At the DFT (r2SCAN) level, the (331) surface of HfMnRh2 in Fm-3m shows an E_vac − EF of 4.12 eV.
According to an estimate of Ce³⁺'s light (r²SCAN+U ΔSCF and a learned potential's force constants), BaCaSiO4 in P3m1, #156 (remark: in a strongly distorted host) has an estimated Stokes shift for trivalent cerium of 0.43 eV and an estimated spectral width of each of the two luminescence bands of trivalent cerium at 300 K of 264 meV.
According to DFT (r2SCAN), the (10-13) surface plane of MgZn2-type CeOs2 has a surface energy of 1.99 J m-2.
According to RPBE, the (001) surface plane of KIr2B2 in I4/mmm, #139 (slab: large) has a *CO adsorption energy ΔE from RPBE of -0.77 eV.